Within DFT (PBEsol), Mn₂SrN₃ [Cmcm, No. 63] (under biaxial strain of -1.5% in the (010) plane) is found to have a density of states within about 0.4 eV of the Fermi level of 0.596 states/eV per atom, an energy relative to the unstrained cell of 4.962 meV/atom and a mean in-plane stress, positive in tension of -3.328 GPa.
Within PET-OMat-S (machine-learned potential), Al₄Ni₂IrRu [Pmm2, No. 25] is found to have a volume of 12.9 Å³ per atom.
IrTa [Pnma, No. 62] (keeping the TaCo lattice) was studied in BEEF-vdW, where its density of states within about 0.2 eV of the Fermi level equals 0.482 states/eV per atom.
Within M06-HF, wolframite-type scandium tantalate is found to have a calculated smallest direct gap of 12.84 eV.
ZnBiSbO [P4/nmm, No. 129] (keeping the YZnSbO lattice) was studied in DFT (r2SCAN), where its mean distance to the nearest neighbour equals 2.520 Å and its mean distance from the Bi site to its 4 nearest neighbours equals 2.354 Å.
PtNi₃Ca₈ [Pm, No. 6] (uniaxial strain ε = -0.8% along [001]) was studied in v2-sregTM, where its density of states within about 0.4 eV of the Fermi level equals 0.762 states/eV per atom.
Within LMBJ, BaCsTeF [P4/nmm, No. 129] is found to have a calculated smallest direct gap of 2.282 eV.
SbSe₂ [P6₃/mmc, No. 194] was studied in HSE06+D3(BJ), where its calculated band gap equals 0.00 eV.
In₈NiSc₂ [P4/mmm, No. 123] was studied in SG4 (remark: without LO-TO splitting), where its top optical phonon equals 204 cm⁻¹.
Within DFT (r2SCAN), BiCrTe₂ [R3̄m, No. 166] is found to have a volume of 30.1 Å³ per atom.
Within hybrid DFT (HSE06), SrB₆ (strontium hexaboride) [Pm3̄m, No. 221] (remark: doubtful) is found to have a calculated smallest direct gap of 0.479 eV. Experiment gives it a band gap of 1.0 eV (cubic hexaboride (CaB6 type), 20 K, ARPES).
Within vdW-DF3-opt2, BiPb₂Pd₈ [C2/m, No. 12] is found to have a density of states within about 0.4 eV of the Fermi level of 0.527 states/eV per atom.
Within DFT (r2SCAN), MoCu8 [I4/mmm] is found to have a volume of 12.1 Å³ per atom.
PbZnCdSe₄ [I4̄, No. 82] (keeping the CdZnSnSe₄ lattice) was studied in TASK, where its calculated smallest direct gap equals 1.042 eV.
La₂SrTe₂F₄ [I4/mmm, No. 139] (uniaxial strain ε = -1% along [001]) was studied in hybrid DFT (HSE06), where its calculated smallest direct gap equals 1.374 eV.
Within PET-OMat-S (machine-learned potential), HfPbS₃ [R3c, No. 161] (under biaxial strain of -0.8% in the (0001) plane) is found to have an energy relative to the unstrained cell of 1.203 meV/atom and a mean in-plane stress, positive in tension of -0.987 GPa.